Simulation summary

AgZrTa (space group Cmme)
functional: HSE12
theoretical energy gap: 0.00 eV

chalcopyrite copper aluminum disulfide
functional: r²SCAN
theoretical energy gap: 2.28 eV
observed: band gap = 3.5 eV (chalcopyrite)

Zr8AlIn (space group P4/m, #83)
functional: GGA-PBEsol
theoretical energy gap: 0.00 eV

VAu5 (space group P2/m, #10), -0.75% isotropic strain within the (001) plane
functional: vdW-DF2
theoretical energy gap: 0.00 eV

Rb3BiF6 (space group R3, #146)
functional: r2SCAN+D3(BJ)
theoretical energy gap: 5.31 eV

Ti2GaN (space group R-3m, #166), applied [1-100]–[0001] shear of +1.5%
functional: HSE
theoretical energy gap: 0.00 eV

BaBiSe3 (space group C2/m)
functional: DFT-LDA
theoretical energy gap: 0.96 eV
observed: BaBiSe3 (orthorhombic BaBiSe3 type, P212121): band gap = 0.9 eV (powder, 300 K, diffuse reflectance)

TiVSi (space group P4/nmm), +2% uniaxial strain along [100], other dimensions held
functional: r2SCAN+rVV10
theoretical energy gap: 0.00 eV

Rb2NaTa3O9 (space group P-3m1), on the lattice of K2NaTa3O9
functional: mBJ
theoretical energy gap: 3.53 eV

HgN2 (space group C2/m, #12)
functional: HSE
theoretical energy gap: 0.74 eV

AlBAs2 (space group P-4m2), -1% biaxial strain in the (100) plane
functional: HSE12s
theoretical energy gap: 1.11 eV

NbWTa2Si4 (space group Pmm2, #25)
functional: HSE
theoretical energy gap: 0.00 eV

Hf3LiAl2 (space group P4/mmm)
functional: vdW-DF3-opt1
theoretical energy gap: 0.00 eV

PtAu2Al (space group I4/mcm, #140)
functional: HSE
theoretical energy gap: 0.00 eV

HfSi2GeO8 (space group Cmm2), at 3 GPa
functional: DD-r2SCANH
theoretical energy gap: 6.02 eV

Ni5Al (space group Cmmm, #65), -1.5% strain applied along the [001] axis
functional: GGA-PBEsol
theoretical energy gap: 0.00 eV

Mg2GeO4 (space group I-42d)
functional: RS-DDH
theoretical energy gap: 6.78 eV
observed: Mg2GeO4 (spinel, Fd-3m): optical gap = 5.1 eV (film, spectroscopic ellipsometry)

PtAsTe (space group Pmn21)
functional: r2SCAN+SOC
theoretical energy gap: 0.00 eV

Ba2LaNbO6 (space group I4/m, #87), +0.8% strain applied along the [100] axis
functional: revM11
theoretical energy gap: 10.23 eV

NaRbTe (space group P-62m, #189)
functional: GGA-PBEsol
theoretical energy gap: 0.94 eV

TiIr7 (space group Fm-3m, #225), -1% isotropic strain within the (001) plane
functional: GGA-PBEsol
theoretical energy gap: 0.00 eV

MgLaNS (space group P4/mmm, #123)
functional: r2SCANh
theoretical energy gap: 1.28 eV

MnPtNi2 (space group C2/m)
functional: r²SCAN
theoretical energy gap: 0.00 eV

MgCd4S2Se3 (space group R3m, #160)
functional: HSE
theoretical energy gap: 1.73 eV